compound  space group  system  method  result  experiment
CsK2Sb  F-43m, No. 216  -  HSE06+D3  calculated direct band gap 1.76 eV; calculated band gap with SOC 1.19 eV; volumetric mass density 3.56 g/cm^3; ΔE vs. competing phases 109 meV/atom  CsK2Sb (Fm-3m): band gap 1.0 eV; CsK2Sb (cubic, AlCu2Mn type, Fm-3m): band gap 1.0 eV (p-type)
Ba2BiVO6  Cmc21  -  r²SCANh  E_form -2.64 eV per atom  -
Tb4MgNi  F-43m, No. 216  -  DFT-r2SCAN  cell volume per atom 26.3 A^3/atom  -
YNi3Ga9  R32, No. 155  -  r²SCAN+U  shear modulus 68 GPa; Young's modulus (Y) 170 GPa  -
Sr3WO6  R-3  -  r²SCANh  cell volume per atom 15.9 A^3/atom  -
Ca2Y2HfSi3O13  P-1  -  r²SCAN+rVV10  shear modulus 68 GPa; Young's modulus (Y) 175 GPa  -
Cs4TeO5  I4, No. 79  -  DFT-r2SCAN  cell volume per atom 23.9 A^3/atom  -
Cu2O  Aem2  -  r²SCAN+U  cell volume per atom 13.3 A^3/atom  Cu2O (Pn-3m): volume 12.96 Å³/atom (diffraction)
CoTeO3  R-3, No. 148  -  r²SCAN+U+rVV10  layer exfoliation energy 17.7 meV/Å^2  -
W3TcSi8  Cmcm, No. 63  -  DFT-r2SCAN  bulk modulus B 231 GPa  -
Hf3ZnO  Cmcm, No. 63  -  DFT-r2SCAN  bulk modulus B 161 GPa  -
LiLaCuAl  F-43m, No. 216  -  DFT-r2SCAN  volumetric mass density 5.04 g/cm^3; ΔE vs. competing phases 27 meV/atom; cohesive energy per atom 3.51 eV per atom; density of states at the Fermi energy 0.10 per eV per atom  -
ZrIr2SnSb2  P-4m2, No. 115  -  r²SCAN+rVV10  bulk modulus B 150 GPa  -
ZnGaPS  R3m, No. 160  -  r²SCAN+rVV10  E_form -0.72 eV per atom  -
SrNb2Se4  P21/m  (010) surface  r²SCAN+rVV10  work function 1.78 eV  -
Fe2Pd5Pt2(001) surface  C2/m, No. 12  -  DFT-r2SCAN  work function 4.84 eV  -